Within r2SCAN, HgCuMgO3 (space group Pmm2) (at 12 GPa) is found to have a density of electronic states g(E) within roughly 0.4 eV on either side of the Fermi level of 0.408 states/eV per atom.
TaWC (space group P3m1, No. 156) was studied in PBE, where its density of electronic states g(E) within roughly 0.2 eV on either side of the Fermi level equals 0.336 states/eV per atom and its mean Fermi velocity ⟨v$_F$⟩ equals 6.568 10⁵ m/s.
Within HSE06@PBE, cubic CdF$_2$ (biaxial ε$_∥$ = -2.4%, (001) plane) is found to have a calculated E$_g$ (direct) of 5.574 eV. Experiment gives unstrained CdF2 (Fm-3m) a smallest direct gap of 8.7 eV.
Within PET-OMAD-S (machine-learned potential), CdHgSeTe (space group P3m1, No. 156) is found to have a formation energy from the elements of -0.3 eV/atom.
Within LAK, Si$_2$GeO$_6$ (space group C2, No. 5) (biaxial ε$_∥$ = +0.75%, (001) plane) is found to have a calculated E$_g$ (direct) of 5.458 eV.
Within PBE+U, Bi$_3$Mn$_2$FeO$_9$ (space group C2/m, No. 12) is found to have a lattice parameter a of 17.75 Å, a b of 7.996 Å, a lattice parameter c of 5.597 Å and a ∠(a, c) of the conventional cell of 106.7 deg.
Sn$_2$S$_3$Se (space group Imm2, No. 44) (ε_[100] = +2.4%, uniaxial) was studied in r2SCAN (remark: doubtful), where its harmonic mean of the directional hole effective masses equals 1.014 m_e.
Within PBE, 2H-SiC (space group P6$_3$mc, No. 186) (biaxial ε$_∥$ = +3%, (0001) plane) is found to have a calculated E$_g$ (direct) of 3.559 eV. In the lab, unstrained SiC (cubic, F-43m) shows a smallest direct gap of 6.0 eV (300 K).
Co$_2$NiMn (space group I4/mmm, No. 139) was studied in PBE, where its mean Fermi velocity ⟨v$_F$⟩ equals 2.129 10⁵ m/s and its largest on-site spin moment equals 2.926 μ_B.
Within PBEsol, Ta$_2$Ru$_2$IrCo$_3$ (space group C2/m, No. 12) (biaxial ε$_∥$ = -1.5%, (001) plane) is found to have a cell volume per atom of 13 Å³ per atom.
Si$_4$GeSn$_3$ (space group Cm, No. 8) was studied in r2SCAN, where its shortest Sn–X distance (X in the first shell) equals 2.562 Å and its largest Sn–ligand distance in the first coordination shell equals 2.713 Å.
LiIn$_3$O$_2$ (space group R$\bar{3}$m, No. 166) was studied in PBE, where its density of electronic states g(E) within roughly 0.2 eV on either side of the Fermi level equals 0.477 states/eV per atom.